Simulation summary

Task: estimate the MACE-MPA-0 (machine-learned potential) result for Bi2O2Se (bismuth oxyselenide) [I4/mmm] (1.5 GPa).
Answer: volume 18.8 Å³ per atom
In the lab, Bi2O2Se (I4/mmm) at ambient pressure shows a volume of 18.49 Å³/atom (diffraction).

Q: What does DFT-PBEsol give for BaCaNI [Pmm2]?
A: The lowest optical phonon at the zone centre (negative if imaginary) is -28.44 cm⁻¹.

Task: estimate the DFT (LDA) result for ordered inverse spinel magnesium orthotitanate ((001) biaxial strain, ε = -1.5%).
Answer: hole mass (harmonic mean over directions) 1.891 m_e, energy relative to the unstrained cell 3.163 meV/atom and mean in-plane stress, positive in tension -3.186 GPa

Q: What does DFT-PBE give for DyMnSi [Pnma]?
A: The lattice constant a is 6.956 Å, the lattice constant b is 4.107 Å and the lattice constant c is 7.713 Å.

Q: What does PBE+D3 give for LuF3 (lutetium fluoride) [P-3m1] (12 GPa)?
A: The volume is 12.7 Å³ per atom.

Task: estimate the DFT-PBEsol result for Sr2HfZrN4 [C2/m] (+3% uniaxial strain along [100]).
Answer: energy relative to the unstrained cell 12.20 meV/atom and uniaxial stress, positive in tension 9.305 GPa

Task: estimate the vdW-DF-C09 result for La2PbSnO6 [P4/mmm] (remark: doubtful: the average over energy may be far from the value at the Fermi level itself, and can even change the other way).
Answer: density of states within about 0.2 eV of the Fermi level 1.553 states/eV per atom

Q: What does DFT-PBEsol give for a two-dimensional structure of TaVS2Se2 (using the TaNbS2Se2 cell parameters)?
A: The calculated band gap is 0.00 eV.

Task: estimate the HSE06@PBE result for Ge3Sn3N8 [Imm2].
Answer: calculated band gap 1.25 eV

Q: What does r2SCAN+rVV10 give for In2O3 (indium(III) oxide) [P3121] ((11-20) biaxial strain, ε = +1%)?
A: The mean electron mass is 0.14 electron masses.
In experiments on unstrained In2O3 (Ia-3), the electron mass is 0.3 m_e (crystalline).

Q: What does PET-OMat-S (machine-learned potential) give for Pt2Ir2SiGe3 [Pm]?
A: The lowest optical phonon at the zone centre (negative if imaginary) is 59.35 cm⁻¹.

Q: What does RPBE give for a two-dimensional structure of Bi4Te3Se3 (ε_biax = +2.25% in plane)?
A: The electron affinity is 4.82 eV.